| Compound | Space group | Case | Method | Remark | Result | experiment |
|---|---|---|---|---|---|---|
| CaMgIn2 | Fm-3m, cubic | - | PBEsol | - | arithmetic mean of the Voigt and Reuss shear moduli 20.80 GPa; Young's modulus (Voigt–Reuss–Hill average) 53.43 GPa; C11 61.18 GPa; C12 31.46 GPa; C44 26.05 GPa; Poisson's ratio (Voigt–Reuss–Hill average) 0.285 | - |
| AlB3PAs3 | Pm, monoclinic | - | HSE06 | - | lowest zone-centre optic mode frequency (negative when imaginary) 64.91 1/cm | - |
| ZnTe | F-43m, cubic | +6.75% shear deformation between [001] and [110] | HSE06 | - | calculated VBM–CBM gap 1.96 eV | unstrained ZnTe (zinc blende, F-43m): band gap = 2.25 eV |
| AlPO4 | Cmmm | - | SevenNet-l3i5 (machine-learned potential) | - | formation energy per atom -2.29 eV atom⁻¹ | AlPO4 (hexagonal, P3121): formation enthalpy = -1734 kJ/mol (298.15 K) |
| LiO | P-62m, hexagonal | - | r2SCAN | - | directionally averaged lattice thermal conductivity κL at 300 K 8.498 W/mK; phonon thermal conductivity perpendicular to the c-axis at 300 K 7.648 W/mK; c-axis phonon thermal conductivity κph at T = 300 K 10.20 W/mK; direction-averaged lattice contribution to the thermal conductivity at 300 K with every element isotopically pure 8.542 W/mK | - |
| Sr2CaAu | Amm2, orthorhombic | - | PBEsol | - | Poisson's ratio (Voigt–Reuss–Hill average) 0.277; polycrystalline longitudinal elastic wave velocity vl 2.890 km s⁻¹; shear sound speed (polycrystalline) 1.604 km s⁻¹; θD from elastic constants 157.9 K | - |
| hcp Ir | P6_3/mmc, hexagonal | +3.6% (11-20) biaxial strain, out-of-plane dimension fixed | PET-OMat-S (machine-learned potential) | - | strain energy 79.04 meV/atom; average of the two in-plane principal stresses (tension taken as positive) 22.12 GPa | - |
| In2GaAlP4 | P3m1, trigonal | - | PBEsol | - | mean atomic volume 22.8 Å3/atom | - |
| SiO2 | C2 | +0.75% uniaxial strain along [100] | PBE0 | - | calculated Eg (direct) 8.313 eV | unstrained SiO2 (P42/mnm): optical gap = 8.75 eV (single crystal, 290 K, optical absorption threshold) |
| TaN | I4_1md, tetragonal | +1.6% biaxial strain parallel to (001) | PBEsol | - | mean atomic volume 10.9 Å3/atom | unstrained TaN (P6/mmm): volume = 11.31 Å³/atom (diffraction) |
| AgAl7 | Cmmm | - | PET-MAD-S 1.6 (machine-learned potential) | - | lowest zone-centre optic mode frequency (negative when imaginary) 103.4 1/cm | - |
| ordered KSe0.5S0.5 | P6_3mc, hexagonal | +1.5% biaxial strain parallel to (0001) | r2SCAN | - | lattice parameter a 5.238 Å; lattice parameter c 10.99 Å; mass density 2.406 g/cm^3; mean NN distance 2.795 Å; distance from sulfur to the closest atom in its first coordination shell 2.291 Å; longest S bond length in the first coordination shell 2.291 Å | - |
| Nb2CSb | R-3m | - | MS1 | - | density of states within about 0.2 eV of the Fermi energy 0.683 states/eV per atom; mean carrier speed at the Fermi energy 4.438 10⁵ m/s | - |
| NiGaF6 | R-3, rhombohedral | - | WC | - | density of states within about 0.2 eV of the Fermi energy 0.558 states/eV per atom; spin polarization near EF 87.49 %; largest local magnetic moment (spin contribution) 0.816 Bohr magnetons | - |
| YNi2Zn3 | P6/mmm | - | PBEsol | - | mean atomic volume 14.8 Å3/atom | - |
| MnFe2In3 | Cmmm, orthorhombic | - | PBEsol | - | density of states within about 0.4 eV of the Fermi energy 0.713 states/eV per atom; arithmetic mean of the Voigt and Reuss shear moduli 48.36 GPa; Young's modulus (Voigt–Reuss–Hill average) 126.7 GPa; highest phonon frequency at q = 0 for the cell used in the calculation 229.1 1/cm; largest local magnetic moment (spin contribution) 3.211 Bohr magnetons; Poisson's ratio (Voigt–Reuss–Hill average) 0.310 | - |
| ordered PtS1.5Te0.5 | P3m1, trigonal | +1.5% biaxial strain parallel to (0001) | HSE06+D3(BJ) | - | mean atomic volume 18.2 Å3/atom | - |
| ordered Cd0.5Hg0.5S | P-4m2, tetragonal | - | Stillinger-Weber (force field) | - | mean atomic volume 25.0 Å3/atom | - |
| Ir2CuZn | P4mm, tetragonal | - | HSE06 | - | density of states within about 0.4 eV of the Fermi energy 0.509 states/eV per atom | - |
| Pt2Ag2Zn | I4/mmm | - | optB86b-vdW | - | mean atomic volume 15.6 Å3/atom | - |
| Hf3TaSe6Te2 | P2/m, monoclinic | - | HSE06 | doubtful: it includes the strain energy of another functional's geometry | formation energy per atom -1.23 eV atom⁻¹ | - |
| ordered Al0.25In0.75Se | Pm-3m, cubic | at the lattice parameters of AlIn3Te4 | HSE06 | - | lowest zone-centre optic mode frequency (negative when imaginary) -142.9 1/cm | - |
| ZrNbV4 | F-43m, cubic | +1% strain applied along the [111] axis | HSE06 | - | density of states within about 0.2 eV of the Fermi energy 1.409 states/eV per atom; strain energy -0.579 meV/atom; axial stress under uniaxial loading (tensile positive) -0.970 GPa | - |
| RbCsIn2Se4 | P-6m2, hexagonal | - | r2SCAN | - | formation energy per atom -1.03 eV atom⁻¹ | - |
| Li2AgBiI6 | R3, rhombohedral | - | PBEsol | - | mean atomic volume 33.3 Å3/atom | - |
| Na3SbS4 | I-43m | - | HSE06 | - | formation energy per atom -0.84 eV atom⁻¹ | - |
| Ag3Hg2In3Te8 | P-4 | - | r2SCAN | - | lowest zone-centre optic mode frequency (negative when imaginary) 17.93 1/cm | - |
| Li3Ga | Fm-3m | - | WC | - | formation energy per atom -0.20 eV atom⁻¹ | - |
| 2H-VS2 | - | - | r2SCAN-L | - | density of states within about 0.2 eV of the Fermi energy 0.261 states/eV per atom; spin polarization near EF -58.66 %; largest local magnetic moment (spin contribution) 0.915 Bohr magnetons | - |
| MgCN2 | R-3m, rhombohedral | - | LDA | doubtful: it includes the strain energy of another functional's geometry | formation energy per atom -0.81 eV atom⁻¹ | formation enthalpy = -61 kcal/mol (298 K) |
| SrNiSeO6 | P312, trigonal | - | B3PW91 | - | calculated Eg (direct) 3.332 eV | - |
| In2Al2As3Sb | Pmm2, orthorhombic | - | PBEsol | without LO-TO splitting | maximum zone-center phonon frequency (no LO-TO splitting) 345 1/cm | - |